Computed values

formula & symmetry & system & method & remark & result & expt. \\
\hline
Al3 B5 N8 & No. 44 & 1.5 GPa & rev-vdW-DF2 & - & effective mass of electrons 0.91 m_0 & - \\
Ba1 O2 Zn1 & No. 152 & - & HSE06@PBE & - & calculated E$_{g}$^dir 3.864 eV & - \\
Al10 Mo1 W1 & No. 149 & +1.5% [1$\bar{1}$00] uniaxial strain, lateral dimensions fixed & r²SCAN & - & avg. NN distance r$_{NN}$ 2.741 Å; smallest first-neighbour distance of aluminum 2.734 Å; d$_{max}$ from Al to its first coordination shell 2.893 Å & - \\
As3 Mo1 Ta1 & No. 12 & +0.5% uniaxial deformation along [100] & PET-MAD-S 1.6 (machine-learned potential) & - & strain energy per atom 0.169 meV/atom; stress along the uniaxial loading direction (positive for tension) 0.587 GPa & - \\
AsSb3Se3Te3 & Cm & - & PBE+D3(BJ) & - & cell length a 14.35 Å; b-axis lattice constant 4.031 Å; length of lattice vector c 9.824 Å; volumetric mass density 6.204 g/cm3; avg. NN distance r$_{NN}$ 2.707 Å; conventional unit cell angle β 93.41 ° & - \\
Nb1 Si2 V1 & No. 65 & - & GGA-PBE & - & total DOS at the Fermi energy 0.656 states/eV per atom; mean carrier speed at the Fermi energy 4.911 10⁵ m/s & - \\
Li1 Na1 Nb1 S6 Sb1 & No. 146 & - & GGA-PBE & - & cell length a 6.367 Å; length of lattice vector c 21.75 Å; volumetric mass density 2.850 g/cm3; avg. NN distance r$_{NN}$ 2.486 Å; smallest first-neighbour distance of sulfur 2.360 Å; d$_{max}$ from S to its first coordination shell 2.961 Å & - \\
Hf3 S4 Se2 & No. 2 & - & PET-OMAD-S+D3(BJ) (machine-learned potential) & - & E$_{f}$ -1.58 eV per atom & - \\
Ta1 W3 & No. 65 & - & PET-OMAD-S (machine-learned potential) & - & E$_{f}$ -0.03 eV per atom & - \\
TiVO4 & P21/c & +1% biaxial strain in the (001) plane & MACE-MPA-0 (machine-learned potential) & - & mean atomic volume 10.7 Å3/atom & - \\
Sr2NiMoO6 & Fm-3m & +2% biaxial strain in the (001) plane & PET-OMat-S (machine-learned potential) & - & mean atomic volume 12.9 Å3/atom & unstrained Sr2NiMoO6 (I4/m): volume = 12.16 Å³/atom (diffraction) \\
NbWSi4 & Cmmm & - & r²SCAN+rVV10 & doubtful: it includes the strain energy of another functional's geometry & E$_{f}$ -0.39 eV per atom & - \\
CoPdPbBi & Amm2 & - & GGA-PBE & - & mean atomic volume 20.6 Å3/atom & - \\
O8 Si1 W1 Zr2 & No. 160 & +2.25% uniaxial deformation along [0001] & MACE-MPA-0 (machine-learned potential) & - & strain energy per atom 1.940 meV/atom; stress along the uniaxial loading direction (positive for tension) 1.078 GPa & - \\
Se4 Sn1 Ta1 & No. 10 & - & r²SCAN+D3(BJ) & - & volumetric mass density 6.806 g/cm3; avg. NN distance r$_{NN}$ 2.615 Å; cell length a 6.087 Å; b-axis lattice constant 3.657 Å; length of lattice vector c 6.747 Å; conventional unit cell angle β 91.13 ° & - \\
O9 Pb1 Sr2 Ti3 & No. 123 & 4 GPa & LAK & - & calculated E$_{g}$^dir 2.748 eV & - \\
Al1 In3 N4 & No. 156 & - & SevenNet-0 (machine-learned potential) & - & mean atomic volume 14.7 Å3/atom & - \\
O6 Si2 Ti1 & No. 5 & - & rigid-ion Morse (force field) & - & mean atomic volume 14.4 Å3/atom & - \\
Cs1 La1 O7 Sb2 & No. 123 & - & SevenNet-l3i5 (machine-learned potential) & - & lowest ω$_{opt}$(Γ) (< 0 if imaginary) 42.92 cm-1 & - \\
Co1 Fe1 N2 & No. 115 & - & GGA-PBEsol & - & cell length a 2.957 Å; length of lattice vector c 4.209 Å; volumetric mass density 6.442 g/cm3; avg. NN distance r$_{NN}$ 1.807 Å; smallest first-neighbour distance of iron 1.800 Å; d$_{max}$ from Fe to its first coordination shell 1.800 Å & - \\
rock-salt GeC & Fm-3m & -3% biaxial strain in the (001) plane & PET-OMat-S (machine-learned potential) & without LO-TO splitting & highest-frequency Γ mode without LO–TO splitting 322 cm-1 & - \\
Al1 As2 Ga3 P1 Sb1 & No. 6 & +1.5% biaxial strain parallel to (001) & GFN1-xTB (tight binding) & - & strain energy per atom 3.932 meV/atom; half-trace of the in-plane stress tensor (compression negative) 1.690 GPa & - \\
Se2 Zr1 & No. 164 & - & PBE+D3(BJ) & without LO-TO splitting & highest-frequency Γ mode without LO–TO splitting 250 cm-1 & - \\
Al2 Co8 Nb1 Ti1 & No. 160 & - & r²SCAN & doubtful & magnetic moment per atom 0.83 Bohr magnetons per atom & - \\